Simulation summary

## CaGa5 (F-43m)
PW91 results
D(EF): 0.593 states/eV per atom

## CuGaSn2O6 (R3)
DFT-PBE results
remark: doubtful: it includes the strain energy of another functional's geometry
E_f: -1.20 eV per atom

## trigonal ErCrTeO₆ (No. 163)
PBE+U results
E_f: -2.55 eV per atom

## monoclinic AgMn₃O₂F₆ (No. 14)
PBE+U results
a: 5.909 Å
unit-cell edge length b: 5.102 Å
c-axis lattice parameter: 10.50 Å
cell angle beta (conventional cell): 97.80 °

## rhombohedral SrCdF₄ (No. 166)
PET-MAD-S 1.6 (machine-learned potential) results
lowest optical phonon frequency at Γ (imaginary shown as negative): 85.31 cm⁻¹

## PtSiCSn (P3m1), at 6 GPa
PET-OMat-S (machine-learned potential) results
atomic volume: 15.9 Å³/atom

## cinnabar (mercury sulfide)
PBE+D3(BJ) results
atomic volume: 23.7 Å³/atom
expt.: volume = 23.55 Å³/atom (diffraction)

## trigonal alumina (Al₂O₃) (No. 164)
DFT-PBEsol results
density ρ: 3.439 g/cm3
mean NN distance: 1.862 Å
a: 2.874 Å
c-axis lattice parameter: 6.883 Å
mean bond length between the Al site and its 7 nearest neighbours: 2.098 Å
expt.: Al2O3 (phase not stated): density = 3.97 g/cm³ (298 K, fiber)

## FePtPd2Ni4 (P4mm)
DFT (r2SCAN) results
total magnetic moment per atom: 0.90 μB per atom

## rhombohedral ordered Mg₀.₄Cd₀.₂Zn₀.₄O (No. 160), +3% strain along the [0001] axis, no transverse cell relaxation
DFT (r2SCAN) results
electron effective mass: 0.26 m0

## rhombohedral Li₄Au₂SnPb (No. 160)
PET-OMAD-S (machine-learned potential) results
remark: without LO-TO splitting
highest phonon wavenumber at q = 0 (without LO–TO splitting): 337 cm⁻¹

## orthorhombic ordered AlP₀.₅As₀.₂₅Sb₀.₂₅ (No. 25), +1.5% strain along the [100] axis, no transverse cell relaxation
PBE0@PBE results
calculated minimum direct band gap: 2.089 eV